First-principles data

With HSEsol+SOC, we obtain for Cd2HgS6Zn3 (P3m1) ((10-10) biaxial strain, ε∥ = +2%, ε⊥ = 0) a theoretical smallest direct gap of 1.569 eV.
Calculations on AlB4Mo (P6/mmm) with DFT-r2SCAN yield a bulk modulus of 244 GPa.
Calculations on ordered In0.2Al0.8P (R3m) with MS0 yield a mean electron mass of 0.35 m_e.
Calculations on half-Heusler MgPtSb (F-43m) (-1% biaxial strain in the (110) plane) with DFT-r2SCAN yield a density of states within about 0.2 eV of the Fermi level of 0.384 states/eV per atom, a mean Fermi velocity of 8.521 10⁵ m/s, an energy relative to the unstrained cell of 2.180 meV/atom and a mean in-plane stress, positive in tension of -1.738 GPa.
Calculations on SSb4Se4Te (P2/m) (-1% biaxial strain parallel to (001)) with DFT (LDA) yield a volume of 26 Å³/atom.
With vdW-DF-C09, we obtain for rock-salt indium phosphide (-0.5% biaxial strain parallel to (110)) a theoretical band gap of 0.0 eV. Measurements on unstrained InP (zincblende, F-43m) find a band gap of 1.41 eV (0 K).
With PET-MAD-S 1.6 (machine-learned potential), we obtain for nickel germanide (P4/nmm) (-3% biaxial strain parallel to (110)) an energy relative to the unstrained cell of 25.98 meV/atom and a mean in-plane stress, positive in tension of -11.54 GPa.
With DFT-r2SCAN, we obtain for wurtzite CdS (P63mc) (+3% biaxial strain in the (0001) plane) a strain normal to the (0001) plane of -2.957 %.
With DFT (LDA), we obtain for ordered PbGe0.25Sn0.75 (Cm) (remark: doubtful: it includes the strain energy of another functional's geometry) an energy of formation of 0.2 eV/atom.
Calculations on CdHg3Se3Te (Cm) with DFT-PBEsol yield an energy of formation of -0.3 eV/atom.
Calculations on Al2CaGe2O8 (P-3) with rigid-ion Morse (force field) yield an elastic constant C44 of 35.89 GPa, a Poisson's ratio (Hill average) of 0.316, a longitudinal speed of sound in a polycrystal of 6.748 km/s, a transverse speed of sound in a polycrystal of 3.499 km/s and an elastic Debye temperature of 491.4 K.
Calculations on CaF6Mn (R-3m) with RS-DDH yield a theoretical band gap of 6.8 eV.
Calculations on Mo2Nb3Ni3Ru3W (P-1) with vdW-DF2 (remark: doubtful: it includes the strain energy of another functional's geometry) yield an energy of mixing from NbMoRuNi and NbWRuNi in the Pmmm structure of -0.840 meV/atom.
Calculations on Ti2V4CN5 (P3m1) with DFT-r2SCAN yield a net moment of 0.2 μB/atom.
With PET-MAD-S 1.6 (machine-learned potential), we obtain for Au4P2Sr (R-3m) an energy of formation of -0.3 eV/atom.
With HISS, we obtain for ordered Sn0.6Si0.4 (R3m) a hole mass (harmonic mean over directions) of 0.143 m_e.
With optB88-vdW, we obtain for AlGa2In2P5 (I-4m2) a volume of 23 Å³/atom.
With DFT-HSE06, we obtain for Mn2Sb2Yb (P-3m1) (remark: not the ground state) a net moment of 2.0 μB/atom.
Calculations on α-O (C2/m) (at 1.5 GPa) with rev-vdW-DF2 yield a net moment of 1.0 μB/atom.
Calculations on Pb2HfZrO6 (P1) (at 6 GPa) with HISS (remark: without LO-TO splitting) yield a top optical phonon of 842 cm-1.
Calculations on ilmenite-type ZnSnO3 (R-3) (-3% biaxial strain in the (0001) plane) with DFT-r2SCAN yield a lattice constant a of 5.140 Å, a lattice constant c of 14.46 Å, a density of 6.990 g/cm³, a mean distance to the nearest neighbour of 2.007 Å, a shortest distance from Sn to its first shell of neighbours of 2.012 Å and a longest distance from Sn to its first shell of neighbours of 2.103 Å. When unstrained ZnSnO3 (ilmenite, R-3) is measured, a = 5.284, c = 14.091 Å (powder X-ray diffraction).
With DFT-PBEsol, we obtain for AlInPSb (Pm) a transverse speed of sound in a polycrystal of 2.560 km/s and an elastic Debye temperature of 283.5 K.
With PET-MAD-S 1.6 (machine-learned potential), we obtain for MoNb3W4 (Cm) ((001) biaxial strain, ε∥ = +1.5%, ε⊥ = 0) an energy relative to the unstrained cell of 9.659 meV/atom and a mean in-plane stress, positive in tension of 5.997 GPa.
With DFT-PBEsol, we obtain for orthorhombic zinc germanium nitride (+2% uniaxial strain parallel to [100]) a theoretical band gap of 1.8 eV. Measurements on unstrained ZnGeN2 (Pna21) find a band gap of 3.2 eV (powder, diffuse reflectance at room temperature).
With DFT-PBEsol, we obtain for Mg2BeHgZn2Te6 (C2) (+4.5% shear strain between [100] and [010]) (remark: doubtful) a mean electronic relative permittivity of 8.344 and a long-wavelength refractive index (mean over directions) of 2.889.
With SevenNet-l3i5 (machine-learned potential), we obtain for ScAgCd2 (Fm-3m) (+1.6% biaxial strain in the (111) plane, other dimensions held) a lowest optical phonon at the zone centre (negative if imaginary) of 74.54 cm⁻¹.
Calculations on θ-MnN (I4/mmm) (+3% uniaxial strain along [110], other dimensions held) with DFT-HSE06 yield a density of states within about 0.4 eV of the Fermi level of 0.209 states/eV per atom, a largest spin moment on one atom of 3.765 μB, an energy relative to the unstrained cell of 8.661 meV/atom and a uniaxial stress, positive in tension of 8.447 GPa. In the lab, unstrained MnN (θ, tetragonally distorted rocksalt, I4/mmm) shows an ordered moment of 3.3 μB (for Mn, 298 K, neutron powder diffraction).
Calculations on KYS2 (R-3m) (+1% biaxial strain in the (11-20) plane) with DFT-PBEsol yield a theoretical band gap of 2.2 eV. In experiments on KYS2 (R-3m), the band gap is 4.01 eV (doped, band edge in photoluminescence excitation).
With MACE-MPA-0 (machine-learned potential), we obtain for Na2O6TeTi (R3) (-0.8% biaxial strain parallel to (0001)) a volume of 13 Å³/atom.
Calculations on AlMoTiW (P4mm) with DFT-PBEsol yield an energy of formation of -0.2 eV/atom.
With DFT-PBEsol, we obtain for Ti2GaN (R-3m) (at 20 GPa) a volume of 12 Å³/atom.
With GFN1-xTB (tight binding), we obtain for ordered Ga0.4Al0.6P (R3m) a volume of 22 Å³/atom.